Within GGA-PBEsol, ScPb$_2$SbO$_6$ [P4/mmm, #123] is found to have a formation energy from the elements of -1.91 eV atom⁻¹.
MgTiGeO$_5$ [Amm2, #38] (+4.5% biaxial strain in (100), no Poisson relaxation) was studied in HSEsol, where its calculated band gap E$_g$ equals 3.86 eV.
CSi7 [Pm] (-4.5% uniaxial strain along [100]) was studied in MACE-MPA-0 (machine-learned potential), where its elastic strain energy equals 18.43 meV per atom and its uniaxial stress σ (positive in tension) equals -7.316 GPa.
Within GGA-PBE, BaSrCuO$_3$ [Imm2, #44] ((001) plane strained biaxially by +2%) is found to have a longest center-to-vertex distance in the O coordination polyhedron of 2.091 Å and a strain along the (001) plane normal of -1.397 %.
Within PBE+D3(BJ), ZrCl$_4$ [P2/c, #13] (+2.4% uniaxial deformation along [100]) is found to have an elastic strain energy of 0.394 meV per atom and a uniaxial stress σ (positive in tension) of 0.266 GPa.
Within r2SCAN+D3(BJ), In$_5$SbSe$_2$Te$_7$ [P3m1, #156] is found to have a volumetric mass density of 6.407 g/cm^3, a mean nearest-neighbour distance of 2.895 Å, a cell parameter a of 4.184 Å, a unit cell dimension c of 29.86 Å and an average distance from the In site to its 6 nearest neighbors of 2.952 Å.
Al$_8$Te$_4$Se$_3$S [P3m1, #156] ((0001) plane strained biaxially by -2.4%) was studied in r2SCAN+D3(BJ), where its hole conductivity effective mass (directional harmonic mean) equals 0.328 m₀, its elastic strain energy equals 11.36 meV per atom and its average in-plane normal stress (+ tensile, − compressive) equals -2.838 GPa.
In$_2$SeS [P$\bar{6}$m2, #187] was studied in GW (G0W0 from PBEsol), where its calculated band gap E$_g$ equals 1.04 eV.
GeSi$_3$C$_3$Sn [Pm, #6] (+1.5% [001] uniaxial strain, lateral dimensions fixed) was studied in GGA-PBE, where its calculated band gap E$_g$ equals 0.00 eV.
AlVC$_2$ [P3m1, #156] (+2% uniaxial deformation along [0001]) was studied in GGA-PBEsol, where its atomic volume equals 10.6 Å3/atom.
Within MACE-MPA-0 (machine-learned potential), Pb3ZnTe4 [R-3m] is found to have a C$_{11}$ of 35.94 GPa, a C$_{12}$ of 52.48 GPa, a C$_{13}$ of 32.29 GPa, a C$_{33}$ of 65.03 GPa and a C$_{44}$ of 11.15 GPa.
ZnCdTe2 [R3m] was studied in MACE-MPA-0 (machine-learned potential), where its energy relative to the P$\bar{4}$m2 phase equals 7.36 meV per atom.
Within MACE-MPA-0 (machine-learned potential), BeZnS$_2$ [P3m1, #156] is found to have a bulk modulus of 79 GPa.
ZrNb$_3$Mo$_2$N$_6$ [P3m1, #156] was studied in PET-OMAD-S (machine-learned potential), where its atomic volume equals 10.6 Å3/atom.
Within GLLB-SC, K$_2$SiF$_6$ [Fm$\bar{3}$m, #225] ((111) plane strained biaxially by -1%) is found to have a calculated band gap E$_g$ of 14.08 eV. In experiments on unstrained K2SiF6 (Fm-3m), the optical gap is 9.6 eV (powder, 7.3 K, exciton peak in synchrotron VUV luminescence excitation spectrum).
Within PET-MAD-S 1.6 (machine-learned potential), Ga2Al2NP3 [P1] is found to have an atomic volume of 17.5 Å3/atom.
ZnGeN$_2$ [R3m, #160] (+1.6% biaxial strain in (0001), no Poisson relaxation) was studied in LDA, where its mean nearest-neighbour distance equals 1.875 Å, its minimum distance from Ge to its nearest neighbors equals 1.780 Å and its longest center-to-vertex distance in the Ge coordination polyhedron equals 1.979 Å.
In$_2$PAs [P$\bar{4}$m2, #115] ((001) plane strained biaxially by +1.5%) was studied in LDA, where its elastic strain energy equals 2.829 meV per atom and its average in-plane normal stress (+ tensile, − compressive) equals 1.167 GPa.
PbCdTe$_2$ [R$\bar{3}$m, #166] ((0001) plane strained biaxially by -1.5%) was studied in GGA-PBE, where its density of states within about 0.2 eV of the Fermi energy equals 0.123 states/eV per atom.
GaP [P-6m2] was studied in LDA, where its shear modulus (VRH average) equals 20.26 GPa, its Young's modulus (Voigt–Reuss–Hill average) equals 53.06 GPa, its C$_{11}$ equals 193.4 GPa, its C$_{12}$ equals 108.8 GPa, its C$_{13}$ equals 24.97 GPa and its C$_{33}$ equals 14.13 GPa. In the lab, GaP (F-43m) shows a shear modulus of 56.5 GPa and a Young's modulus of 139 GPa (polycrystal, 298 K).
Within PBE+D3(BJ), TaW3Se5Te3 [Pm] (+1.5% uniaxial strain along [100]) is found to have a cell parameter a of 5.968 Å.
Within revPBE, YScAl$_2$N$_4$ [P2/m, #10] is found to have an electron band mass of 0.34 m₀.
Within HSEsol, Ge$_2$Sb$_2$Se$_5$ [Cm, #8] (+1.6% biaxial strain in (010), no Poisson relaxation) is found to have a calculated minimum vertical band gap of 0.453 eV.
SiO$_2$ [Fddd, #70] ((001) plane strained biaxially by -0.5%) was studied in PET-OMAD-S (machine-learned potential), where its elastic strain energy equals 0.272 meV per atom and its average in-plane normal stress (+ tensile, − compressive) equals -0.630 GPa.
Within r²SCAN, ilmenite-type MnSnO$_3$ ((0001) plane strained biaxially by -2.25%) is found to have a total magnetic moment per atom of 0.00 μB/atom.
CuS [P4$_2$/mmc, #131] (-3% uniaxial deformation along [110]) was studied in r²SCAN, where its average strain perpendicular to the loading direction equals 1.444 %.
CsLaS2 [R-3m] (+3% biaxial strain in the (0001) plane, other dimensions held) was studied in GGA-PBEsol, where its calculated band gap E$_g$ equals 2.43 eV.
ZrSi3O8 [C2/m] was studied in revTPSS, where its hole conductivity effective mass (directional harmonic mean) equals 1.574 m₀.
BaZn$_2$ [Imma, #74] ((001) plane strained biaxially by -2%) was studied in GGA-PBE, where its longest center-to-vertex distance in the Ba coordination polyhedron equals 4.467 Å.
SnSi4Ge5 [I-4m2] (-3.6% biaxial strain in the (001) plane, other dimensions held) was studied in GGA-PBE, where its mean nearest-neighbour distance equals 2.398 Å, its minimum distance from Ge to its nearest neighbors equals 2.373 Å and its longest center-to-vertex distance in the Ge coordination polyhedron equals 2.563 Å.
Within MACE-MPA-0 (machine-learned potential), Li$_4$CS$_6$O [P31m, #157] is found to have a bulk modulus of 40 GPa.
BiFeO$_3$ [R3c, #161] (ferromagnetic configuration) was studied in r²SCAN, where its density of states within about 0.2 eV of the Fermi energy equals 0.300 states/eV per atom, its spin polarization P close to the Fermi level equals -28.48 % and its largest atomic spin magnetic moment equals 3.732 μB. In experiments on BiFeO3 (rhombohedrally distorted perovskite, R3c), the ordered moment is 4.11 μB (single crystal, for Fe).